First-principles data

Calculations on Sb2O2Se [#139] with LDA (remark: without LO-TO splitting) yield a highest-frequency Γ mode without LO–TO splitting of 429 cm-1. With r²SCAN, we obtain for ZnBa2H6 [#164] (under biaxial strain of +2.4% in the (0001) plane, other dimensions fixed) (remark: without LO-TO splitting) a highest-frequency Γ mode without LO–TO splitting of 1180 cm-1. With r²SCAN, we obtain for GaAgMg2Te4 [#121] (remark: without LO-TO splitting) a highest-frequency Γ mode without LO–TO splitting of 261 cm-1. Calculations on ordered Cs1.5Rb0.5AuP [#6] (under biaxial strain of +3% in the (001) plane, other dimensions fixed) with r²SCAN (remark: without LO-TO splitting) yield a highest-frequency Γ mode without LO–TO splitting of 281 cm-1. Calculations on Ga4PAs2Sb [R3m] with r²SCAN (remark: without LO-TO splitting) yield a highest-frequency Γ mode without LO–TO splitting of 360 cm-1. Calculations on NbTaCN [#51] with PET-OMat-S (machine-learned potential) (remark: without LO-TO splitting) yield a highest-frequency Γ mode without LO–TO splitting of 746 cm-1. Calculations on ordered Ga0.2Sc0.8N [#44] with r²SCAN (remark: without LO-TO splitting) yield a highest-frequency Γ mode without LO–TO splitting of 661 cm-1. With PBEsol, we obtain for AuFrSe [#63] (remark: without LO-TO splitting) a highest-frequency Γ mode without LO–TO splitting of 246 cm-1. Calculations on PdZr2P3 [#115] with r²SCAN (remark: without LO-TO splitting) yield a highest-frequency Γ mode without LO–TO splitting of 319 cm-1. With LDA, we obtain for B2PAs [#115] (at p = 4 GPa) (remark: without LO-TO splitting) a highest-frequency Γ mode without LO–TO splitting of 788 cm-1. With r²SCAN, we obtain for NiHfSrAs2 [#119] (lattice fixed to that of SrTiNiAs2) (remark: without LO-TO splitting) a highest-frequency Γ mode without LO–TO splitting of 259 cm-1. With HSE06, we obtain for ordered NaIn0.5Al0.5Se2 [#82] (remark: without LO-TO splitting) a highest-frequency Γ mode without LO–TO splitting of 364 cm-1. Calculations on ordered Hf0.25Zr0.75TaN [#107] with MACE-MPA-0 (machine-learned potential) (remark: without LO-TO splitting) yield a highest-frequency Γ mode without LO–TO splitting of 520 cm-1. Calculations on Ti2PtAl3 [P3m1] with PBEsol (remark: without LO-TO splitting) yield a highest-frequency Γ mode without LO–TO splitting of 356 cm-1. Calculations on AlCdSiN3 [#4] with PBEsol (remark: without LO-TO splitting) yield a highest-frequency Γ mode without LO–TO splitting of 892 cm-1. With HSE06, we obtain for diamond cubic Sn (remark: without LO-TO splitting) a highest-frequency Γ mode without LO–TO splitting of 195 cm-1. Experiment gives Sn (alpha-Sn, diamond structure, Fd-3m) a highest zone-centre phonon of 197 cm⁻¹ (film, Raman spectroscopy).